Computed values

| Formula | Space group | System | Functional | Remark | Result | measured |
|---|---|---|---|---|---|---|
| CoBa₂Se₂O₆Cl₂ | Pnnm, orthorhombic | uniaxially strained by -1.5% along [010], zero transverse strain | DFT-PBEsol | doubtful | hole effective mass (harmonic mean over directions) 6.286 mₑ | - |
| 6H-TiBaO₃ | - | - | DFT-PBE | - | effective mass of electrons 0.70 mₑ | TiBaO3 (P4mm): electron mass = 6.5 m_e (n-type) |
| GaInY₂O₆ | P-6m2, hexagonal | at a pressure of 12 GPa | MS2 | - | computed Eg (direct) 3.317 eV | - |
| ordered Cd₀.₂₅Zn₀.₇₅S | P3m1, trigonal | uniaxial strain ε = -2.4% along [1-100] | HSE06@PBE | - | computed band gap 2.60 eV | Cd0.25Zn0.75S (alloy, P63mc): band gap = 3.2 eV (film, optical absorption) |
| cubic CdTe | F-43m, cubic | uniaxial strain ε = +1.2% along [001] | Stillinger-Weber (force field) | - | E_strain 0.498 meV/atom; uniaxial stress σ (positive in tension) 0.389 GPa | - |
| W₂CoTa | F-43m, cubic | biaxially strained by +3% in the (001) plane | DFT-PBEsol | not the ground state | density 16.41 g/cm3; average nearest-neighbor distance ⟨dNN⟩ 2.715 Å; shortest W–neighbor distance in the first coordination shell 2.715 Å; largest W–ligand distance in the first coordination shell 2.715 Å; strain component in the direction normal to (001) -3.085 % | - |
| ilmenite-type MgGeO₃ | R-3, rhombohedral | at a pressure of 3 GPa | PBE0@PBE | - | computed band gap 6.66 eV | MgGeO3 (Pbca) at ambient pressure: optical gap = 5.68 eV (polycrystal, 295 K, diffuse reflectance) |
| SnSi₂ | P3m1, trigonal | - | B3LYP | - | computed Eg (direct) 1.023 eV | - |
| half-Heusler SnInLi | - | - | DFT-PBE | - | formation energy per atom -0.23 eV atom⁻¹ | - |
| TiZrPb₂O₄S₂ | I4mm, tetragonal | - | DFT-PBE | doubtful: it includes the strain energy of another functional's geometry | formation energy per atom -1.93 eV atom⁻¹ | - |
| AuLa₄LiO₈ | Cmmm, orthorhombic | - | r2SCAN+D3(BJ) | - | hole effective mass (harmonic mean over directions) 4.514 mₑ | - |
| α-GeTe | - | (11-20) in-plane biaxial strain of -1.5%, no out-of-plane cell relaxation | DFT-PBE | - | E_strain 3.402 meV/atom; mean biaxial stress (tension positive) -1.338 GPa | - |